Calculated properties

Calculations on Pt5CaAs2 [Immm] with r2SCAN yield a volume per atom of 18 Å3/atom.
Calculations on YPrCl3 [C2/m] with r2SCAN+rVV10 yield a volume per atom of 27 Å3/atom.
Calculations on NpRb3O4 [P2/c] with r2SCAN+U yield a volume per atom of 20 Å3/atom.
With r2SCAN, we obtain for Sc6Sb3As2Te [C2/m] a volume per atom of 24 Å3/atom.
With r2SCAN, we obtain for LaCu9Al4 [I4/mcm] a volume per atom of 14 Å3/atom.
With r2SCAN+U+rVV10, we obtain for Co2CeBr8 [C2/c] a volume per atom of 31 Å3/atom.
Calculations on HgFrSbTe3 [P21/m] with r2SCAN+rVV10 yield a volume per atom of 39 Å3/atom.
With r2SCAN, we obtain for Cu2PrSi2 [I4/mmm] a volume per atom of 17 Å3/atom.
Calculations on ZnPO3F [P-1] with r2SCAN yield a volume per atom of 14 Å3/atom.
Calculations on MgAu12Zn6 [R-3] with r2SCAN yield a volume per atom of 16 Å3/atom.
Calculations on NpBiSrO6 [P-31c] with r2SCAN yield a volume per atom of 17 Å3/atom.
With r2SCAN, we obtain for In3Zr3Hf2 [Immm] a volume per atom of 22 Å3/atom.
With r2SCAN, we obtain for Ga4Ti3Sc2 [P21/c] a volume per atom of 18 Å3/atom.
With r2SCAN, we obtain for La8Co2Ir [C2/m] a volume per atom of 32 Å3/atom.
With r2SCAN, we obtain for NiGe2 [Cmce] a volume per atom of 15 Å3/atom.
With r2SCAN+rVV10, we obtain for C11H15N3O2 [C2/c] a volume per atom of 8 Å3/atom.
Calculations on Y3FeC3 [Cmcm] with r2SCAN yield a volume per atom of 16 Å3/atom.
With r2SCAN, we obtain for Cu4BaP2 [Cmmm] a volume per atom of 17 Å3/atom.
With r2SCAN+U, we obtain for Co3Mg2O8 [P-1] a volume per atom of 10 Å3/atom.
Calculations on Tl2TeSe2 [C2/c] with r2SCAN+rVV10 yield a volume per atom of 30 Å3/atom.
With r2SCAN, we obtain for Ga5AgRh4 [P4/mmm] a volume per atom of 14 Å3/atom.
With r2SCAN, we obtain for SrAgAuIn [R3m] a volume per atom of 26 Å3/atom.
In experiments on Co3Pu4Ce (I4/mcm), the volume is 19.37 Å³/atom (diffraction). Calculations on Co3Pu4Ce [P4/mbm] with r2SCAN yield a volume per atom of 20 Å3/atom.
Calculations on InZnZr3 [P21/m] with r2SCAN yield a volume per atom of 21 Å3/atom.
Calculations on Mo3ZrB2C2 [Amm2] with r2SCAN yield a volume per atom of 11 Å3/atom.
With r2SCAN+rVV10, we obtain for NbCs3TeS3 [R3m] a volume per atom of 38 Å3/atom.
With r2SCAN+rVV10, we obtain for RhSr4Br3 [P2/c] a volume per atom of 33 Å3/atom.
Calculations on Pm6TcO12 [R-3] with r2SCAN yield a volume per atom of 15 Å3/atom.
With r2SCAN, we obtain for Au4Mg3 [R-3] a volume per atom of 18 Å3/atom.
With r2SCAN, we obtain for TiLi4Se4 [I-42m] a volume per atom of 24 Å3/atom.
Measurements on In3Au10Ca4 (Cmce) find a volume of 20.62 Å³/atom (273 K, diffraction). Calculations on In3Au10Ca4 [Cmce] with r2SCAN yield a volume per atom of 21 Å3/atom.
With r2SCAN, we obtain for AgSc3S [Pnma] a volume per atom of 21 Å3/atom.